DFT results

According to r2SCAN+rVV10, tetragonal Cu5AgP2 [P-4, tetragonal] has a total magnetic moment per atom of 0.00 μB per atom.

At the a learned potential, harmonic, on a structure that the potential relaxed and DFT didn't level, monoclinic PtZrIrS5 [Pm, monoclinic] shows a lowest Γ-point optical phonon frequency from a machine-learned potential (negative if imaginary) of 6 cm-1, an ω_max(Γ) (MLIP, no LO-TO splitting) of 510 cm-1, a minimum phonon frequency over cell-doubling q-points with a machine-learned interatomic potential (negative values denote imaginary frequencies) of -82 cm-1, a largest imaginary phonon frequency from a machine-learning potential (given as negative, 0 if none) of -82 cm-1 and a maximum phonon frequency (machine-learning potential) of 510 cm-1.

According to r²SCAN, monoclinic Mo2O5 [C2/c, monoclinic] has a theoretical density of 5.59 g/cm^3, a cohesive energy of 5.71 eV per atom and a density of states at the Fermi level of 0.339 per eV per atom.

At the r²SCAN level, trigonal Nb2V4O9 [P-3c1, trigonal] shows a theoretical density of 5.46 g/cm^3 and a cohesive energy of 6.45 eV per atom.

According to r²SCAN, tetragonal Gd2NbO5 [P4/n, tetragonal] has a formation energy per atom of -3.42 eV per atom.

According to r2SCAN+U, hexagonal CoFeIn2GaO7 [P63mc, hexagonal] has a compression modulus of 182 GPa.

At the r2SCAN+U level, orthorhombic Ca3V2O7 [Cmc21, orthorhombic] shows a formation energy per atom of -2.99 eV per atom.

At the r2SCAN+U+rVV10 level, triclinic FeNb2O7 [P-1, triclinic] shows a theoretical density of 4.09 g/cm^3 and a decomposition energy (negative if stable) of 94 meV atom⁻¹.

At the G0W0 from HSE06 level, monoclinic NaCu3MnTeO6 [C2, monoclinic] (start: HSE06) shows a G0W0 quasiparticle band gap with an HSE06 starting point of 2.54 eV, a G0W0/HSE06 lowest spin-allowed direct bandgap of 2.61 eV, a CBM exchange splitting (G0W0, HSE06 starting point) of 0.00 eV and a VBM exchange splitting ΔE_ex (G₀W₀/HSE06) of 0.00 eV.

According to r²SCAN, Zn3InGaN4 [P-43m] has a total magnetic moment per atom of 0.00 μB per atom.

According to r2SCAN+rVV10, rhombohedral Pb2PoS [R-3m, rhombohedral] has a calculated band-gap energy of 0.25 eV.

According to r²SCAN, triclinic AlPO4 [P-1, triclinic] has an atomic volume of 12.1 Å3/atom. Experiment gives AlPO4 (P3221) a volume of 12.88 Å³/atom (298 K, diffraction).

According to r2SCAN+U, Li3Mn(CO3)3 [Ama2] has a G-modulus of 23 GPa and a Young modulus of 60 GPa.

At the r2SCAN+U level, monoclinic Bi2V2O7 [Cc, monoclinic] shows a calculated band-gap energy of 0.84 eV.

At the r2SCAN+U level, orthorhombic Sr2Cu3O5 [Cmmm, orthorhombic] shows a total magnetic moment per atom of 0.00 μB per atom.

According to r²SCAN, trigonal Ca2Sb2O7 [P3121, trigonal] has a theoretical density of 5.19 g/cm^3, a decomposition energy (negative if stable) of 5 meV atom⁻¹ and a cohesive energy of 5.00 eV per atom.